Computed values

TiSn2S2Se4 in Cm, No. 8, I_Se (site 1 of 4), 1 out of 12
functional: r2SCAN+D3(BJ)
computed widest band gap in the vicinity of the Fermi level: 0.222 eV
computed electronic gap between occupied and empty levels: 0.000 eV

Cs2GeF2Cl4 in I4/mmm, No. 139, Al_Ge, 1 out of 4
functional: DFT (PBEsol)
computed widest band gap in the vicinity of the Fermi level: 2.867 eV
computed electronic gap between occupied and empty levels: 0.000 eV

Ba3SeO6 in R-3, No. 148, Cs_Ba (6-fold site), 1 out of 9
functional: DFT (r2SCAN)
computed widest band gap in the vicinity of the Fermi level: 3.263 eV
computed electronic gap between occupied and empty levels: 0.000 eV

ordered AlP0.6As0.4 in C2, No. 5, v_P^0 (site 1 of 2), calculated in a cell of 30 atoms
functional: hybrid DFT (HSE06)
computed widest band gap in the vicinity of the Fermi level: 0.990 eV
computed electronic gap between occupied and empty levels: 0.571 eV
net magnetic moment of the simulation cell (spin only): 1 Bohr magnetons
maximum local spin moment: 0.075 Bohr magnetons

wolframite-type NiMoO4 in P2/c, No. 13, Ca_Mo, 25% Ca-doped
functional: hybrid DFT (HSE06)
remark: not the ground state
computed widest band gap in the vicinity of the Fermi level: 1.620 eV
computed electronic gap between occupied and empty levels: 1.620 eV
net magnetic moment of the simulation cell (spin only): 4 Bohr magnetons
maximum local spin moment: 1.037 Bohr magnetons
measured: undoped NiMoO4 (P2/c): band gap = 1.7 eV (polycrystal, 295 K, optical reflectance edge)

Mg3ZnO4 in C2/c, In substituting for Zn, 1 in 4
functional: DFT (r2SCAN)
computed widest band gap in the vicinity of the Fermi level: 3.399 eV
computed electronic gap between occupied and empty levels: 0.000 eV

CaLa2ZrO6 in P21/c
functional: HSEsol
computed widest band gap in the vicinity of the Fermi level: 6.093 eV
computed electronic gap between occupied and empty levels: 6.093 eV

potassium sodium magnesium phosphide (KNaMg2P2) in P4mm, No. 99
functional: DFT-LDA
computed widest band gap in the vicinity of the Fermi level: 1.504 eV
computed electronic gap between occupied and empty levels: 1.504 eV

tetragonal SrMoO4, Mg_Sr, 1 out of 4
functional: DFT (r2SCAN)
computed widest band gap in the vicinity of the Fermi level: 4.019 eV
computed electronic gap between occupied and empty levels: 4.019 eV

Cs2SrCdAs2 in P-4m2
functional: DFT (r2SCAN)
computed widest band gap in the vicinity of the Fermi level: 0.996 eV
computed electronic gap between occupied and empty levels: 0.996 eV

molybdenum telluride (MoTe2) in P-6m2, No. 187, Ta_Mo (site 2 of 3), 1 out of 12
functional: vdW-DF-C09
computed widest band gap in the vicinity of the Fermi level: 0.570 eV
computed electronic gap between occupied and empty levels: 0.000 eV
measured: undoped MoTe2 (2H, P63/mmc): band gap = 1.0 eV

CdHg4Se3Te2 in Cm, No. 8, v_Te^0 (next to 2 Cd and 2 Hg), calculated in a cell of 30 atoms
functional: sX-LDA
computed widest band gap in the vicinity of the Fermi level: 0.729 eV
computed electronic gap between occupied and empty levels: 0.729 eV

gallium oxide (Ga2O3) in P6_3/mmc, No. 194, Al_Ga (6-fold site), 1 out of 16
functional: hybrid DFT (HSE06)
computed widest band gap in the vicinity of the Fermi level: 3.973 eV
computed electronic gap between occupied and empty levels: 3.973 eV
measured: undoped Ga2O3 (phase not stated): band gap = 4.6 eV (probably optical gap)

beta-PbO2 in P4_2/mnm, No. 136, Sr_Pb, 1 out of 8
functional: HISS
computed widest band gap in the vicinity of the Fermi level: 0.483 eV
computed electronic gap between occupied and empty levels: 0.000 eV
net magnetic moment of the simulation cell (spin only): 2 Bohr magnetons
maximum local spin moment: 0.553 Bohr magnetons
measured: undoped PbO2 (β, P42/mnm): optical gap = 1.7 eV

WO3 in P-421m
functional: HISS
computed widest band gap in the vicinity of the Fermi level: 3.143 eV
computed electronic gap between occupied and empty levels: 3.143 eV
measured: WO3 (P21/c): band gap = 2.7 eV

reidite (ZrSiO4) in I41/a, Ir substituting for Si, 25% Ir
functional: TPSS
computed widest band gap in the vicinity of the Fermi level: 1.573 eV
computed electronic gap between occupied and empty levels: 0.167 eV
measured: undoped ZrSiO4 (phase not stated): band gap = 6.5 eV (approximate)